Simulation summary

When tetragonal RbOCN (rubidium cyanate) [P4/mmm] is calculated with DFT (r2SCAN), the formation energy is -1.1 eV per atom.

When trigonal Hg(IO3)2 (mercuric iodate) [P3] is calculated with DFT-PBEsol, the formation energy is -0.4 eV per atom.

When hexagonal TaS2 (tantalum disulfide) [P63/mmc] is calculated with DFT (r2SCAN), the formation energy is -1.2 eV per atom. When it is measured, the formation enthalpy is -354 kJ/mol (powder, Kubaschewski's thermochemical tables).

When monoclinic NaHf2S4 [P2/m] is calculated with r2SCAN+rVV10, the formation energy is -1.8 eV per atom.

We ran DFT (r2SCAN) on orthorhombic NiSi2P3 [Cmc21] and found that its formation energy is -0.3 eV per atom.

When cubic sodium magnesium fluoride is calculated with DFT (r2SCAN), the formation energy is -3.5 eV per atom. Measurements on NaMgF3 (Pnma) find a formation enthalpy of -1702 kJ/mol (powder, 298 K, precipitation calorimetry).

We ran DFT (r2SCAN) on tetragonal LiAlTe2 (lithium aluminum telluride) [I-42d] and found that its formation energy is -0.9 eV per atom.

We ran DFT (r2SCAN) on triclinic Mg5ScAl7Si5N18 [P1] and found that its formation energy is -1.5 eV per atom.

We ran r2SCAN+rVV10 on Ca3UN4 [I4/mmm] and found that its formation energy is -1.6 eV per atom.

We ran DFT (r2SCAN) on monoclinic Na5LuW4O16 [P2/m] and found that its formation energy is -2.5 eV per atom.

When tetragonal RuBe3 [I4/mmm] is calculated with DFT (r2SCAN), the formation energy is -0.3 eV per atom.

When orthorhombic NdIrPt2Be2 [Pmma] is calculated with r2SCAN+rVV10, the formation energy is -0.9 eV per atom.

When rhombohedral KCdSb3O6 [R3] is calculated with DFT (r2SCAN), the formation energy is -1.3 eV per atom.

When orthorhombic RbLiO [Cmce] is calculated with DFT (r2SCAN), the formation energy is -1.5 eV per atom.

We ran r2SCAN+rVV10 on orthorhombic NdSb2 (neodymium diantimonide) [Cmce] and found that its formation energy is -1.0 eV per atom.

When SrAuGe3 [I4mm] is calculated with DFT (r2SCAN), the formation energy is -0.4 eV per atom.

When monoclinic SbBr2F [Cm] is calculated with optB86b-vdW, the formation energy is -1.2 eV per atom.

When cubic Ca3Tl [Fm-3m] is calculated with DFT (r2SCAN), the formation energy is -0.2 eV per atom.

When NiAs-type TiAs [P63/mmc] is calculated with DFT (r2SCAN), the formation energy is -1.1 eV per atom.

We ran HSE06+D3 on hexagonal LiBa(CO3)F [P-6c2] and found that its formation energy is -2.6 eV per atom.

We ran DFT (r2SCAN) on trigonal K2Zr(PO4)2 [P-3] and found that its formation energy is -2.8 eV per atom.

We ran DFT (r2SCAN) on beta-strontium disilicide [I41/amd] and found that its formation energy is -0.4 eV per atom. As measured, it has a formation enthalpy of -120.9 kJ/mol (298 K, Knudsen effusion mass spectrometry and weight loss).

We ran DFT (r2SCAN) on trigonal BaHg2P2 [P-3m1] and found that its formation energy is -0.5 eV per atom.

We ran r2SCAN+rVV10 on TeO2 [Pna21] and found that its formation energy is -1.1 eV per atom. In the lab, TeO2 (P41212) shows a formation enthalpy of -77.1 kcal/mol (298 K).

When tetragonal TiCoAl5 [P4/mmm] is calculated with DFT-PBEsol, the formation energy is -0.4 eV per atom.

We ran r2SCAN+D4 on monoclinic HfS3 (hafnium trisulfide) [P21/m] and found that its formation energy is -1.4 eV per atom.

When orthorhombic AlVO4 (aluminum vanadate) [C2221] is calculated with DFT (r2SCAN), the formation energy is -2.8 eV per atom.

When rhombohedral Pb3Bi2Se6 [R-3m] is calculated with r2SCAN+rVV10, the formation energy is -0.6 eV per atom.

We ran DFT (r2SCAN) on trigonal Tc2H [P-31m] and found that its formation energy is -0.1 eV per atom.

We ran r2SCAN+rVV10 on orthorhombic Hg4ZrCl5 [Cmmm] and found that its formation energy is -1.2 eV per atom.

When orthorhombic ScGaAl3 [Cmmm] is calculated with DFT (r2SCAN), the formation energy is -0.4 eV per atom.

When hexagonal LaHI2 [P63/mmc] is calculated with r2SCAN+D4, the formation energy is -1.5 eV per atom.